r²SCAN run on Hf8C3N2 (R-3m) finished: cell volume per atom = 14.7 A^3/atom
r²SCAN run on Rh3Zn4 (I4/mmm) finished: cell volume per atom = 13.3 A^3/atom
r²SCAN run on Fe7Ni2(10-10) (P-3m1) finished: surface energy = 2.55 J/m^2
G0W0 from r2SCAN run on Sc3Ir2 (P-3m1) finished: hot-electron lifetime at 2 eV (G0W0) = 7.4 fs, G₀W₀ IMFP for 2 eV electrons = 1.6 nm, G₀W₀ IMFP for 5 eV electrons = 0.4 nm, inelastic lifetime τ of 2 eV holes in the G0W0 approximation = 6.9 fs, inelastic mean free path (IMFP) of 2 eV holes from G₀W₀ = 1.0 nm
r²SCAN run on V2C (P-31m) finished: cell volume per atom = 10.8 A^3/atom; vs lab value: V2C (Pbcn): volume = 10.99 Å³/atom (diffraction)
r²SCAN run on ScHf5N5 (R3m) finished: density = 12.09 g cm⁻³, energy above the convex hull of competing phases = 5 meV atom⁻¹, E_coh = 7.28 eV atom⁻¹, DOS at EF = 0.26 per eV per atom
r2SCAN+rVV10, without spin-orbit coupling, over all directions run on Ag2ZnGeS4 (I-42m) finished: conduction-band effective mass = 0.20 m0
r2SCAN+rVV10 run on Mg(SH)Cl (P63mc) finished: net spin moment = 0.00 Bohr magnetons per atom
r²SCAN run on LiNbO3-type ZnTiO3 (R3c) finished: E_f = -2.64 eV atom⁻¹; vs lab value: ZnTiO3 (R-3): formation enthalpy = -309.1 kcal/mol (298 K)
r2SCAN+U run on HfV2O6 (C2/m) finished: mean free path at which the normalized cumulative κph reaches 0.5 at room temperature in r²SCAN+U BTE calculations = 36.7 nm, four-phonon contribution to the total scattering rate of heat-carrying phonons at room temperature (BTE, r2SCAN+U) = 8.9 %
an independent-particle absorption spectrum (r2SCAN+rVV10, shifted to G0W0's gap) run on MgZn4Te5 (I-4) finished: calculated energy of the absorption threshold above the fundamental gap = 0.03 eV, refractive-index anisotropy at 589 nm = 0.000, n(589 nm) = 2.75
r²SCAN run on Cu3Si2 (R-3m) finished: electrical resistivity due to phonon scattering at room temperature in the direction of highest conductivity (r²SCAN plus any spin-orbit coupling correction) = 8.66 uOhm cm
r²SCAN run on Fe13Ge2 (C2/m) finished: cell volume per atom = 11.9 A^3/atom
r²SCAN run on RhCu8 (I4/mmm) finished: net spin moment = 0.00 Bohr magnetons per atom
r²SCAN run on Er2Ni3B6 (Cmmm) finished: bulk modulus B0 = 202 GPa
r²SCAN run on CaBeO2 (P3121) finished: lattice thermal conductivity along the a axis at room temperature from the Boltzmann transport equation with r2SCAN = 8.72 W/(m K), component of the lattice thermal conductivity tensor along b at room temperature (DFT-r2SCAN, BTE) = 8.72 W/(m K), c-axis phonon thermal conductivity κph at room temperature (Boltzmann transport equation, r²SCAN meta-GGA) = 10.54 W/(m K), cutoff MFP giving half of the total lattice thermal conductivity at room temperature by the BTE with the r2SCAN meta-GGA = 47.1 nm, direction-averaged phonon thermal conductivity of the isotopically pure crystal at room temperature from the Boltzmann transport equation with r2SCAN = 9.40 W/(m K), four-phonon contribution to the total scattering rate of heat-carrying phonons at room temperature (BTE, r2SCAN) = 4.2 %
HSE06 run on LuMoO4 (P-1), temperature: 300, grain: 20 finished: lattice thermal conductivity along the c axis at room temperature (BTE, HSE06) = 5.86 W/(m K)
PBEsol, with HSE06's band energies run on monoclinic Cu2SiS3 finished: share of electron resistivity from LA and TA phonon scattering (nearest 5%) = 10 %, momentum relaxation time τm of electrons = 100 fs, μe (best axis, full e–ph matrix elements) = 670 cm²/Vs, abs(S) at ne = 10¹⁸ cm⁻³ (same model) = 290 μV K⁻¹, DOS effective mass m*d of electrons with HSE06 band energies = 0.31 m0, electron weighted mobility μw (mobility × DOS mass^(3/2)) = 98 cm²/Vs
r²SCAN run on Y3As2Te (P-3m1) finished: minimum over directions of the r2SCAN phonon-limited resistivity ρ at room temperature = 15.47 uOhm cm
r²SCAN run on TiTaC2 (R-3m) finished: cell volume per atom = 10.7 A^3/atom
HSE06 with independent particles run on Sr2VO4 (Fd-3m) finished: HSE06 high-frequency dielectric constant in the independent-particle approximation = 3.55, α_HSE06(193 nm) = 33.18 per μm; vs lab value: Sr2VO4 (I4/mmm): electronic permittivity = 5.83 (polycrystal, 280 K, Lorentz fit to infrared reflectivity)
r²SCAN run on Sc2Zr2O7 (C2/m) finished: density = 3.96 g cm⁻³, energy above the convex hull of competing phases = 178 meV atom⁻¹, E_coh = 7.19 eV atom⁻¹
HSE06 run on KTiIO6 (P312) finished: static dielectric constant κ = 9.4
PBEsol run on ScHfTi2Sb2 (I4mm) finished: net spin moment = 0.00 Bohr magnetons per atom
r2SCAN+rVV10 run on Sn2P2Se6 (P21/c) finished: density = 4.97 g cm⁻³, energy above the convex hull of competing phases = 12 meV atom⁻¹, E_coh = 3.32 eV atom⁻¹; vs lab value: density = 5.056 g/cm³ (single crystal, calculated from X-ray cell)
r²SCAN run on AgPd2Se3 (P-3m1) finished: modulus of rigidity (G) = 19 GPa, tensile modulus = 52 GPa
Meep, on r2SCAN run on Fe2Ir (Cmcm) finished: image contrast of the mask's dense lines = 93.8 %, reticle-induced offset in best focus between two pitches = 11.8 nm
r²SCAN run on W2Mo3Si3(010) (Ibam) finished: work function = 4.06 eV
r²SCAN run on NbW2C2 (R-3m) finished: cell volume per atom = 12.0 A^3/atom
HSE06 run on Na2Ge(OH)6 (R-3) finished: calculated Eg^dir = 6.27 eV, calculated Eg (with SOC) = 6.26 eV
r2SCAN+rVV10 run on Ag2CuAsTe4 (I-4) finished: cell volume per atom = 29.2 A^3/atom
r²SCAN run on GdRuSn (P4/nmm) finished: cell volume per atom = 23.2 A^3/atom